DFT results

Crystal	Symmetry	Case	Method	Remark	Result	measured
C2Br6Zn	P2_1/c	under 2 GPa	LDA	-	direction-averaged hole mass mh (harmonic mean) 0.898 m0	-
8H-SiC	P63mc	-2.4% biaxial strain in the (11-20) plane, other dimensions held	CHGNet 0.3.0 (machine-learned potential)	-	strain energy 18.19 meV atom⁻¹; half-trace of the in-plane stress tensor (compression negative) -11.89 GPa	-
In5AlP3Sb3	Amm2	+2.4% uniaxial strain along [010], other dimensions held	r2SCAN	-	mean nearest-neighbour distance 2.718 Å; minimum distance from P to its nearest neighbors 2.567 Å; maximum first-shell P–neighbour separation r_max 2.986 Å	-
NaBrF6	R-3m	-	PBEsol	without LO-TO splitting	highest optical phonon frequency at Γ 569 cm-1	-
zircon-type YbAsO4	-	[001] axis strained uniaxially by -3%	PBEsol	-	volume per atom 12.4 Å³/atom	unstrained YbAsO4 (I41/amd): volume 12.64 Å³/atom (293 K, diffraction)
Cu5AgNi	R3m	-	r2SCAN	-	a-axis length 2.599 Å; c-axis length 43.83 Å; D_calc 9.412 g/cc; mean nearest-neighbour distance 2.515 Å; minimum distance from Ni to its nearest neighbors 2.470 Å; maximum first-shell Ni–neighbour separation r_max 2.709 Å	-
Mn4WTi	F-43m	-	PBEsol	-	N(E) within ~0.2 eV of EF 1.582 states/eV per atom	-
Ni3CoFe2Mn2	Fmmm	-	PBEsol	doubtful: the cells may differ in a second way, such as a distortion that only some of them made, so their differences needn't come from the stated change	volume per atom 10.7 Å³/atom	-
Ca3MgZn2N2As2	Pm	-	PBEsol	-	direction-averaged hole mass mh (harmonic mean) 0.150 m0; median photon energy hν for optical transitions 3.583 eV	-
NiCr2TiO6	R3	-	SCAN0	-	computed band gap 5.21 eV	-
C8H8OS2	P-1	-	rVV10	doubtful	electron band mass 4.03 m0	-
ordered Li0.5Na0.5TaO3	Amm2	-	LAK	doubtful: it includes the strain energy of another functional's geometry	ΔEf -2.96 eV per atom	-
InPd7	I4/mmm	-	r2SCAN	-	a-axis length 3.951 Å; c-axis length 15.87 Å; D_calc 11.52 g/cc; mean nearest-neighbour distance 2.783 Å; minimum distance from In to its nearest neighbors 2.794 Å; maximum first-shell In–neighbour separation r_max 2.815 Å	-
Ga2ZnIr2Co2Fe	Fmm2	-	r2SCAN	-	volume per atom 12.7 Å³/atom	-
InBa2P2	Cmc2_1	biaxially strained by +1% in the (001) plane	PBEsol	-	volume per atom 31.0 Å³/atom	-
PbMgSe2	Pmmn	+3% shear strain between [010] and [100]	rev-vdW-DF2	-	computed band gap 0.85 eV	-